First-principles data

Calculations on B5PAs3Sb (R3m, #160) (under biaxial strain of +0.5% in the (0001) plane) with r²SCAN yield an average volume per atom of 14.3 Å^3/atom.
With GGA-PBEsol, we obtain for Mn3IrRhSe8 (Cm) (remark: not the ground state) a cell parameter a of 12.45 Å, a b of 7.197 Å, a unit-cell parameter c of 6.405 Å, a ρ_calc of 6.708 g cm⁻³, a mean nearest-neighbour (NN) spacing of 2.464 Å and a conventional unit cell angle β of 109.6 degrees.
Calculations on VGe2 (P6222) (-1% biaxial strain in the (0001) plane) with MGGAC (remark: doubtful: the average over energy may be far from the value at the Fermi level itself, and can even change the other way) yield a density of states N(E) averaged over approximately E_F ± 0.2 eV of 0.565 states/eV per atom.
Calculations on Ag2CdSiS3Te (Cm, #8) with HSE yield a calculated band gap of 1.57 eV.
With HSE03, we obtain for Ni5Co2Sn (I4/mmm) (at 2.5 GPa) a calculated band gap of 0.00 eV.
With HSEsol, we obtain for AuCuO (P21/m, #11) (+1% (100) biaxial strain, out-of-plane dimension fixed) a calculated lowest direct band-gap energy E_dir of 1.401 eV.
With GGA-PBE, we obtain for kagome LuMn6Sn6 a cell parameter a of 5.434 Å and a unit-cell parameter c of 8.960 Å. In the lab, LuMn6Sn6 (P6/mmm) shows a = 5.507, c = 8.994 Å.
With HSE, we obtain for chromium(II) oxide (P42/mmc, #131) (under biaxial strain of -1.6% in the (001) plane) a net spin moment of 0.00 μB/atom.
With HSE, we obtain for CuAgC4N6 (Amm2, #38) a calculated lowest direct band-gap energy E_dir of 3.850 eV.
Calculations on Mg4PdAu2 (R-3m, #166) with BEEF-vdW yield an average volume per atom of 19.6 Å^3/atom.
Calculations on MgMnTeO6 (P312) (at 4 GPa) with GGA-PBEsol (remark: not the ground state) yield an electron effective mass m* of 0.83 mₑ.
With r²SCAN, we obtain for ZrMoSi (Pnma) a cell parameter a of 6.993 Å, a b of 3.520 Å, a unit-cell parameter c of 8.219 Å, a ρ_calc of 7.068 g cm⁻³, a mean nearest-neighbour (NN) spacing of 2.598 Å and a d_min(Mo–any atom) of 2.523 Å.